First-principles data

MgNbVO2F8 in Cm by SevenNet-l3i5+D3(BJ) (machine-learned potential) => volume 15.3 A^3/atom
CuIn2AsSe2 in I-4m2, +1.5% biaxial strain in the (001) plane by HSE06 hybrid DFT => volume 26.4 A^3/atom
SrCa3Au4As4 in C2/m by r2SCAN meta-GGA => volume 23.0 A^3/atom
monoclinic WNbGeSi₃ in Cm by SOGGA11 => volume 14.9 A^3/atom
rhombohedral Y₆NbO₁₂ in R3̄ by DFT (PBEsol) => volume 13.3 A^3/atom
orthorhombic Zr₄RhCu in Cmmm by r2SCAN meta-GGA => volume 19.3 A^3/atom
monoclinic FeCr₂S₄ in C2/m, under 6 GPa pressure by HSE03 => volume 12.8 A^3/atom [experimental value: FeCr2S4 (Fd-3m) at ambient pressure: volume 17.85 Å³/atom (diffraction)]
trigonal ordered CdSe₀.₆₂₅Te₀.₃₇₅ in P3m1 by Stillinger-Weber (force field) => volume 29.9 A^3/atom
hexagonal ZrAuCd₄ in P6/mmm by vdW-DF-C09 => volume 19.7 A^3/atom
A15 Mo3Sn in Pm-3n by r2SCAN+rVV10 => volume 16.5 A^3/atom
cubic MnRhPtAl in F4̄3m by HSE06 hybrid DFT => volume 14.2 A^3/atom
FeSi-type PdAl by DFT (PBEsol) => volume 14.3 A^3/atom